Q: What does PBE give for ordered Rb0.5K0.5MgF3 (space group Fm-3m, no. 225)?
A: The mean electron mass is 0.50 electron masses.

Task: estimate the PBE result for a two-dimensional crystal of HAlO2 (-1.2% in-plane uniaxial strain perpendicular to the shortest lattice vector) (remark: doubtful: the differences between the cells may be largely numerical noise or rounding).
Answer: mean electron mass 0.68 electron masses

Task: estimate the r2SCAN+D3(BJ) result for beta-GaSe (space group P63/mmc) (at 0.5 GPa).
Answer: mean electron mass 0.34 electron masses
Measurements on GaSe (hexagonal, P63/mmc) at ambient pressure find an electron mass of 1.6 m_e (along c).

Q: What does GLLB-SC give for Mg2PBr (space group P-6m2, no. 187)?
A: The mean electron mass is 0.33 electron masses.

Q: What does PBEsol give for a two-dimensional crystal of ordered As2Se1.5S1.5 (remark: doubtful: it relaxed to a cell whose proportions differ from the given one's by over 8%)?
A: The mean electron mass is 0.91 electron masses.

Task: estimate the r2SCAN+D3(BJ) result for cubic antimony trioxide ((001) plane strained biaxially by +1%, remaining dimensions unchanged).
Answer: mean electron mass 0.58 electron masses

Q: What does SCAN give for zinc-blende aluminum arsenide (space group F-43m, no. 216)?
A: The mean electron mass is 0.31 electron masses.
In the lab, AlAs (F-43m) shows an electron mass of 0.35 m_e (density-of-states, approximate).

Task: estimate the PBE result for cubic CsPbBr3 (space group Pm-3m) (+1.6% uniaxial strain along [111], other dimensions held).
Answer: mean electron mass 0.23 electron masses

Task: estimate the PBE+D3(BJ) result for W3MoSe6Te2 (space group Pmm2).
Answer: mean electron mass 0.64 electron masses

Task: estimate the SCAN result for β-silicon nitride (+2.25% isotropic strain within the (11-20) plane).
Answer: mean electron mass 0.49 electron masses
Measurements on Si3N4 (amorphous) find an electron mass of 0.5 m_e (film, approximate value).

Q: What does PBEsol give for antiperovskite Ca3NBi (space group Pm-3m, no. 221)?
A: The mean electron mass is 0.13 electron masses.

Q: What does PBE give for AgInMo2O8 (space group I-4) (at 20 GPa)?
A: The mean electron mass is 0.80 electron masses.

Q: What does PBE give for In2BN3 (space group P63mc, no. 186)?
A: The mean electron mass is 0.06 electron masses.

Q: What does PBEsol give for AlTaO4 (space group Pbcn) (+2% uniaxial strain along [010], other dimensions held)?
A: The mean electron mass is 0.87 electron masses.

Q: What does PBEsol give for SrAl2HfO6 (space group P4/mmm, no. 123)?
A: The mean electron mass is 0.55 electron masses.

Q: What does PBEsol give for Ta3VO10 (space group Amm2, no. 38) ([001], [100] shear strain component = +1.5%) (remark: doubtful)?
A: The mean electron mass is 1.43 electron masses.

Q: What does optB88-vdW give for ordered Ga0.5Al0.5P (space group P3m1, no. 156) (-1.5% [11-20] uniaxial strain)?
A: The mean electron mass is 0.37 electron masses.

Q: What does PBEsol give for LaYAl2O6 (space group Fm-3m, no. 225)?
A: The mean electron mass is 0.48 electron masses.

Q: What does PBEsol give for Cu3TaAs2I2 (space group Cmm2, no. 35) (+0.75% isotropic strain within the (010) plane)?
A: The mean electron mass is 1.27 electron masses.

Q: What does r²SCAN give for BaSrHfPbO6 (space group F-43m) (remark: doubtful)?
A: The mean electron mass is 0.40 electron masses.

Q: What does PBE give for zinc sulfide (space group P63mc, no. 186)?
A: The mean electron mass is 0.17 electron masses.
When ZnS (hexagonal (C6v)) is measured, the electron mass is 0.28 m_e (single crystal).

Q: What does r2SCAN+D3(BJ) give for SnSeS (space group P3m1, no. 156)?
A: The mean electron mass is 0.34 electron masses.

Q: What does PBEsol give for MgGeTi2O6 (space group R3) (-1.5% biaxial strain in the (11-20) plane) (remark: doubtful)?
A: The mean electron mass is 2.03 electron masses.

Q: What does PBE give for open-framework Si (Si24) (space group Cmcm) (-1.5% biaxial strain in the (100) plane)?
A: The mean electron mass is 0.28 electron masses.
Experimentally, unstrained Si (phase not stated) has an electron mass of 0.19 m_e (lowest value of the anisotropic mass).

Q: What does PBE give for a two-dimensional crystal of ordered InSe0.75S0.25?
A: The mean electron mass is 0.20 electron masses.

Q: What does SCAN give for diindium pentatelluride (space group I4/m, no. 87) (remark: doubtful)?
A: The mean electron mass is 0.33 electron masses.

Q: What does LDA give for SiO2 (space group I41/amd)?
A: The mean electron mass is 0.43 electron masses.
Measurements on SiO2 (amorphous) find an electron mass of 0.5 m_e (film, tunnelling effective mass, thermally grown thin oxide, Fowler-Nordheim tunnelling).

Task: estimate the PBEsol result for AuScHf2O6 (space group Pmm2, no. 25).
Answer: mean electron mass 0.42 electron masses

Q: What does PBEsol+D3 give for bismuth tellurobromide (space group Pnma, no. 62)?
A: The mean electron mass is 0.25 electron masses.
In the lab, BiTeBr (P3m1) shows an electron mass of 0.16 m_e (in the basal plane, Shubnikov-de Haas oscillations).

Task: estimate the PBEsol result for ordered ScIn0.5Ga0.5O3 (space group R3, no. 146) (-2.25% isotropic strain within the (0001) plane).
Answer: mean electron mass 0.51 electron masses

Task: estimate the LDA result for GaZnInO4 (space group R3m, no. 160) (lattice fixed to that of GaCdInO4).
Answer: mean electron mass 0.16 electron masses
When unstrained GaZnInO4 (amorphous) is measured, the electron mass is 0.34 m_e.

Task: estimate the PBEsol result for Li2PbGeSe4 (space group I-4, no. 82).
Answer: mean electron mass 0.75 electron masses